Computed values

| Crystal | Space group | Case | Method | Remark | Result | experiment |
|---|---|---|---|---|---|---|
| scandium indium aluminum nitride Sc2InAlN4 | #6 | ε_[010] = +1%, uniaxial | DFT-r2SCAN | - | strain-induced change in total energy 0.653 meV atom⁻¹; σ_uniaxial (tensile > 0) 1.517 GPa | - |
| ScSbNi2O6 | #146 | biaxially strained by -1.5% in the (11-20) plane, cell otherwise fixed | evGW0@r2SCAN | not the ground state; doubtful: the step to a band edge, which was taken from another method's bands, may not hold here | calculated band gap 4.43 eV | - |
| scandium tin oxide Sc4SnO8 | #12 | - | DFT-r2SCAN | - | density ρ 4.020 g/cm^3; average nearest-neighbour interatomic distance 2.001 Å; unit cell dimension a 12.94 Å; lattice parameter b 3.263 Å; c-axis length 10.17 Å; ∠(a, c) of the conventional cell 124.9 deg | - |
| intermetallic La3FeNiAu2 | #8 | - | PET-OMat-S (machine-learned potential) | not the ground state | speed of sound (shear waves, polycrystal) 1.411 km s⁻¹; Debye temperature ΘD from the average sound velocity 163.1 K | - |
| Sr4Br7Cl | #215 | - | DFT-r2SCAN | - | ΔEf -2.57 eV/atom | - |
| La2AgAu | Amm2 | - | DFT-PBEsol | - | incompressibility 63 GPa | - |
| intermetallic TaCdAg | #129 | - | DFT-PBEsol | - | density of states within about 0.2 eV of the Fermi energy 0.641 states/eV per atom; orientationally averaged unscreened plasma frequency 5.154 eV; in-plane Drude plasma frequency 5.807 eV; intraband plasma energy for polarisation parallel to the c axis 3.499 eV; bulk resistivity × MFP, directional mean 11.12 10⁻¹⁶ Ω m²; ρ0λ within the basal plane 9.004 10⁻¹⁶ Ω m² | - |
| CsIO3 | R3m | - | DFT-PBEsol | - | volume 19.7 Å³/atom | volume 20.37 Å³/atom (296 K, diffraction) |
| B1 AlN | - | ε_[111] = +1.6%, uniaxial | HSE06+BSE | - | refractive index at λ = 589 nm from the Bethe–Salpeter equation 2.373 | unstrained AlN (wurtzite, P63mc): refractive index 2.15 (300 K, infrared) |
| ZrPtNi4 | F-43m | - | DFT (LDA) | - | volume 12.2 Å³/atom | - |
| rubidium silver gold sulfide RbAg2AuS2 | #12 | biaxially strained by +1.6% in the (010) plane, cell otherwise fixed | DFT-PBEsol | - | strain-induced change in total energy 1.251 meV atom⁻¹; mean biaxial stress (tension positive) 0.439 GPa | - |
| GaPS2TeSe | P1 | - | DFT-PBEsol | - | CBM effective mass 0.70 m_e | - |